When LaB2C [R-3m] is calculated with DFT (r2SCAN), the elastic stiffness coefficient c33 is 247.6 GPa, the elastic stiffness coefficient c44 is 80.27 GPa, the Poisson's ratio (Hill) is 0.206, the vL (polycrystal) is 7.133 km/s, the polycrystalline transverse sound velocity is 4.341 km/s and the Debye temperature from elastic constants is 607.8 K. When Ta3Mo2CN4 [P3m1] is calculated with DFT (r2SCAN), the elastic stiffness coefficient c33 is 827.6 GPa, the elastic stiffness coefficient c44 is 209.1 GPa, the Poisson's ratio (Hill) is 0.229, the vL (polycrystal) is 7.302 km/s, the polycrystalline transverse sound velocity is 4.327 km/s and the Debye temperature from elastic constants is 649.8 K. We ran optB88-vdW on ordered Si0.5Ge0.5 [P-6m2] and found that its elastic stiffness coefficient c33 is 173.6 GPa, its elastic stiffness coefficient c44 is 43.38 GPa, its Poisson's ratio (Hill) is 0.193, its Vickers hardness predicted by an empirical model is 8.237 GPa, its vL (polycrystal) is 6.165 km/s and its polycrystalline transverse sound velocity is 3.803 km/s. We ran DFT (PBEsol) on Nb5C4N [R-3m] and found that its elastic stiffness coefficient c33 is 533.6 GPa, its elastic stiffness coefficient c44 is 233.0 GPa, its Poisson's ratio (Hill) is 0.236, its vL (polycrystal) is 8.606 km/s, its polycrystalline transverse sound velocity is 5.059 km/s and its Debye temperature from elastic constants is 752.4 K. When Cs4KCuO2Te [P4/mmm] is calculated with DFT (r2SCAN), the elastic stiffness coefficient c33 is 40.25 GPa, the elastic stiffness coefficient c44 is 4.91 GPa, the Poisson's ratio (Hill) is 0.338, the vL (polycrystal) is 2.724 km/s, the polycrystalline transverse sound velocity is 1.349 km/s and the Debye temperature from elastic constants is 136.2 K. When Rb2GeH5F [I4mm] is calculated with DFT (PBEsol), the elastic stiffness coefficient c33 is 24.81 GPa, the elastic stiffness coefficient c44 is 8.83 GPa, the Poisson's ratio (Hill) is 0.287, the vL (polycrystal) is 3.034 km/s, the polycrystalline transverse sound velocity is 1.657 km/s and the Debye temperature from elastic constants is 221.9 K. When cinnabar (HgS) [P3221] is calculated with vdW-DF3-opt1, the elastic stiffness coefficient c33 is 51.75 GPa, the elastic stiffness coefficient c44 is 19.25 GPa and the Poisson's ratio (Hill) is 0.260. Experimentally, it has a C33 of 50.92 GPa (α (cinnabar), single crystal, constant electric field) and a C44 of 21.4 GPa (α (cinnabar), single crystal, constant electric field). When Ba4Pd4Li3CuZn4 [R3m] is calculated with DFT (PBEsol), the elastic stiffness coefficient c33 is 59.59 GPa, the elastic stiffness coefficient c44 is 10.64 GPa, the Poisson's ratio (Hill) is 0.335, the vL (polycrystal) is 3.297 km/s, the polycrystalline transverse sound velocity is 1.644 km/s and the Debye temperature from elastic constants is 192.8 K. We ran DFT (PBEsol) on Sc3RuGa2Zn3 [P-62m] and found that its elastic stiffness coefficient c33 is 132.9 GPa, its elastic stiffness coefficient c44 is 53.04 GPa, its Poisson's ratio (Hill) is 0.342, its vL (polycrystal) is 4.818 km/s, its polycrystalline transverse sound velocity is 2.359 km/s and its Debye temperature from elastic constants is 307.5 K. We ran optB88-vdW on CdCl2 [R-3m] and found that its elastic stiffness coefficient c33 is 26.53 GPa, its elastic stiffness coefficient c44 is 7.08 GPa and its Poisson's ratio (Hill) is 0.304. When NiMoF6 [R-3] is calculated with hybrid DFT (HSE06), the elastic stiffness coefficient c33 is 82.84 GPa, the elastic stiffness coefficient c44 is 39.99 GPa, the maximum site-projected spin moment is 1.804 μB, the Poisson's ratio (Hill) is 0.107, the vL (polycrystal) is 3.801 km/s and the polycrystalline transverse sound velocity is 2.522 km/s. When Sc2O3 [P63/mmc] (using the Ga2O3 cell parameters) is calculated with LC-ωPBE, the elastic stiffness coefficient c33 is 499.1 GPa, the elastic stiffness coefficient c44 is 71.16 GPa, the Poisson's ratio (Hill) is 0.411, the vL (polycrystal) is 10.14 km/s, the polycrystalline transverse sound velocity is 3.936 km/s and the Debye temperature from elastic constants is 616.2 K. In experiments on Sc2O3 (Ia-3), the longitudinal speed of sound is 8.8 km/s (at room temperature, by ultrasonic pulse-echo, on a polycrystal) and the transverse speed of sound is 4.8 km/s (at room temperature, by ultrasonic pulse-echo, on a polycrystal). In experiments on unstrained Sc2O3 (Ia-3), the Poisson's ratio is 0.288 (polycrystal, 99.8% dense, ultrasonic pulse-echo). When Sr5Bi2OTe [P4/mmm] (using the Sr5Bi2OSe cell parameters) is calculated with hybrid DFT (HSE06), the elastic stiffness coefficient c33 is 89.41 GPa, the elastic stiffness coefficient c44 is 18.75 GPa, the Poisson's ratio (Hill) is 0.256, the vL (polycrystal) is 3.739 km/s, the polycrystalline transverse sound velocity is 2.142 km/s and the Debye temperature from elastic constants is 222.8 K. When HfFeSi [P4/nmm] is calculated with HISS, the elastic stiffness coefficient c33 is 262.1 GPa, the elastic stiffness coefficient c44 is 77.44 GPa, the Poisson's ratio (Hill) is 0.227, the vL (polycrystal) is 5.555 km/s, the polycrystalline transverse sound velocity is 3.302 km/s and the Debye temperature from elastic constants is 442.8 K. When chalcopyrite AgAlTe2 is calculated with DFT-LDA, the elastic stiffness coefficient c33 is 69.85 GPa, the elastic stiffness coefficient c44 is 25.60 GPa, the Poisson's ratio (Hill) is 0.357, the vL (polycrystal) is 3.853 km/s, the polycrystalline transverse sound velocity is 1.817 km/s and the Debye temperature from elastic constants is 197.9 K. When ordered AgIn0.5Ga0.5S2 [P-3m1] is calculated with DFT (r2SCAN), the elastic stiffness coefficient c33 is 237.5 GPa, the elastic stiffness coefficient c44 is 1.09 GPa and the Poisson's ratio (Hill) is 0.406.